Simulation summary

formula & space group & measured & theory & result \\
\hline
orthorhombic ZnCd$_2$AsI$_3$ & Amm2 & - & DFT-HSE06 & calculated band gap 2.04 eV \\
cubic PtNa$_2$Cl$_6$ & Fm$\bar{3}$m & - & DFT-HSE06 & calculated least direct gap 2.96 eV \\
RbBF4 & F-43m & RbBF4 (Pnma): volume = 15.61 Å³/atom (diffraction) & DFT-r2SCAN & volume 16.6 Å³ per atom \\
monoclinic AlNaK$_2$H$_5$ & C2 & - & DFT-r2SCAN & formation energy -0.29 eV per atom \\
tetragonal ordered MgTe$_{0.25}$Se$_{0.75}$ & I$\bar{4}$2m & - & HSEsol & formation energy -1.30 eV per atom \\
rhombohedral WBeN$_2$ & R3m & - & DFT-r2SCAN & calculated band gap 1.37 eV \\
CuSi2N3 & Cmc21 & - & r²SCANh & calculated band gap 3.07 eV \\
SrGeN2 & I-42d & - & r²SCAN, harmonic & lowest optical phonon at Γ (negative if imaginary) by r2SCAN 128 cm⁻¹; highest phonon at Γ without the LO shift by r2SCAN 784 cm⁻¹; lowest phonon among the waves that double the cell (negative if imaginary) by r2SCAN -50 cm⁻¹; most imaginary phonon (negative, or 0 if there is none) by r2SCAN -50 cm⁻¹; top of the phonon spectrum by r2SCAN 805 cm⁻¹ \\